Computed values

HSE06@PBE run on AlSb (F-43m), (110) surface, 8.8 Å film finished: EA = 3.77 eV [expt.: electron affinity 3.6 eV ((110) face, photoelectric threshold minus the band gap)]
DFT-PBEsol run on Au1 Co1 Sb4 (No. 10) finished: electronic DOS in a window of about ±0.2 eV centered on the Fermi energy = 0.418 states/eV per atom, shear modulus (VRH average) = 42.73 GPa, VRH-averaged elastic modulus E = 111.8 GPa
TASK run on As4 Hf1 Mg2 Si1 (No. 82) finished: orientationally averaged effective hole mass (harmonic average) = 1.355 m₀
DFT-PBE run on Al1 As5 Ga3 In2 P1 (No. 1) finished: E_f = -0.33 eV per atom
DFT-PBE run on w-BN (P63mc), (10-10) surface, 8.8 Å film finished: EA = 2.58 eV [expt.: BN (cubic, F-43m): electron affinity -0.3 eV]
PET-MAD-S 1.6 (machine-learned potential) run on Ag1 Cd1 (No. 187) finished: V/N = 18.9 Å³ per atom [expt.: Ag1 Cd1 (Pm-3m): volume 18.46 Å³/atom (diffraction)]
DFT-PBEsol run on Pb2 Se1 Te1 (No. 166), (112̄0) surface plane, 4.4 Å film finished: average nearest-neighbor distance = 2.866 Å, film thickness t from the outermost nuclear positions = 2.327 Å, shortest interatomic contact = 2.816 Å
DFT-PBEsol run on Cu1 Sn4 (No. 68) finished: lattice parameter a = 6.281 Å, b = 11.80 Å, c-axis length = 6.271 Å, ρ_calc = 7.693 g/cm3, average nearest-neighbor distance = 2.752 Å, shortest interatomic contact = 2.752 Å